Formula; Space group; expt.; Method; n_max − n_min; Refractive index
La₃InO₆; R-3, #148; -; r2SCAN, of the electrons alone, at long wavelengths; 0.037; 2.011
Sc₂TiO₅; C2/c, #15; -; r2SCAN, of the electrons alone, at long wavelengths; 0.099; 2.230
SrCa₂WO₆; R3, #146; -; HSE06, of the electrons alone, at long wavelengths; 0.008; 1.932
Sr₂CaWO₆; P2₁/c, #14; -; HSE06, of the electrons alone, at long wavelengths; 0.017; 1.941
Ba3Nd2Ag2O5Te2; Cmc21; -; r2SCAN, of the electrons alone, at long wavelengths; 0.093; 2.365
YSc₃O₆; P2₁/m, #11; -; r2SCAN, of the electrons alone, at long wavelengths; 0.082; 2.125
LaBO3; Pnma; refractive index 1.877 (powder, at 589 nm, middle principal value, grain immersion in white light); HSE06, of the electrons alone, at long wavelengths; 0.088; 1.844
SrTa2O6; Pbcn; -; HSE06, of the electrons alone, at long wavelengths; 0.067; 1.932
La₂MoO₆; I4₁/acd, #142; -; r2SCAN+U, of the electrons alone, at long wavelengths; 0.018; 2.051
Zr₃GeO₈; I-42m, #121; -; r2SCAN, of the electrons alone, at long wavelengths; 0.086; 2.189
Ba₃(AsO₄)₂; R-3m, #166; -; r2SCAN, of the electrons alone, at long wavelengths; 0.018; 1.813
Mg₂Hf₃Zr₂O₁₂; P-1, #2; -; r2SCAN, of the electrons alone, at long wavelengths; 0.072; 2.054